When LiBa2CuN2 (No. 136) is calculated with r²SCAN, the cell volume per atom is 20 A^3/atom.

When N2S3O5 (Cm) is calculated with r2SCAN+D4, the cell volume per atom is 16 A^3/atom.

When Ag2B4O7 (C2) is calculated with r2SCAN+rVV10, the cell volume per atom is 10 A^3/atom.

We ran r2SCAN+U on KNiMoF6 (No. 216) and found that its cell volume per atom is 15 A^3/atom.

When KYb3N (P63/mmc) is calculated with r²SCAN, the cell volume per atom is 34 A^3/atom.

When K2Zn3Nb2S9 (No. 1) is calculated with r²SCAN, the cell volume per atom is 27 A^3/atom.

When Li2CuSiO4 (I-42m) is calculated with PBE, the cell volume per atom is 10 A^3/atom.

We ran HSE06 on Li2CN2 (No. 139) and found that its cell volume per atom is 12 A^3/atom. Experiment gives Li2CN2 (I4/mmm) a volume of 11.78 Å³/atom (diffraction).

We ran r2SCAN+U+rVV10 on CrVO3(OH) (No. 4) and found that its cell volume per atom is 9 A^3/atom.

When TaSiAs (No. 129) is calculated with r²SCAN, the cell volume per atom is 16 A^3/atom. As measured, TaSiAs (P4/nmm) has a volume of 16.03 Å³/atom (diffraction).

We ran r2SCAN+rVV10 on HgPtSe2 (No. 12) and found that its cell volume per atom is 24 A^3/atom.

When GdRh3B2 (P6/mmm) is calculated with PBE, the cell volume per atom is 13 A^3/atom. As measured, it has a volume of 13.11 Å³/atom (diffraction).

When KLi2AlF6 (Cmcm) is calculated with r²SCAN, the cell volume per atom is 13 A^3/atom.

When Tl2AgTaS4 (Cm) is calculated with r2SCAN+rVV10, the cell volume per atom is 26 A^3/atom. In the lab, Tl2AgTaS4 (P21/c) shows a volume of 25.83 Å³/atom (diffraction).

We ran r2SCAN+U on Mn3O2F4 (No. 92) and found that its cell volume per atom is 12 A^3/atom.

When Li2CoTiO4 (No. 13) is calculated with r2SCAN+U, the cell volume per atom is 9 A^3/atom.

We ran r2SCAN+rVV10 on Co3O5Cl (No. 157) and found that its cell volume per atom is 11 A^3/atom.

We ran r²SCAN on Li7Rh2Ga (No. 74) and found that its cell volume per atom is 14 A^3/atom.

We ran r²SCAN on Ru2VGa (R-3m) (no spin) and found that its cell volume per atom is 13 A^3/atom.

When SnCl2 (No. 157) is calculated with r2SCAN+rVV10, the cell volume per atom is 26 A^3/atom. As measured, SnCl2 (Pnma) has a volume of 26.49 Å³/atom (diffraction).

When Ca4Al2(CO3)(OH)12·5H2O (P1) is calculated with r2SCAN+rVV10, the cell volume per atom is 8 A^3/atom. Experimentally, it has a volume of 8.84 Å³/atom (diffraction).

We ran PBE on Na3BiO4 (P2/c) and found that its cell volume per atom is 14 A^3/atom. In experiments on Na3BiO4 (P2/c), the volume is 13.08 Å³/atom (diffraction).

We ran r2SCAN+rVV10 on Rb3LaSb2 (No. 72) and found that its cell volume per atom is 48 A^3/atom.

When Be2B9N9 (No. 160) is calculated with r²SCAN, the cell volume per atom is 6 A^3/atom.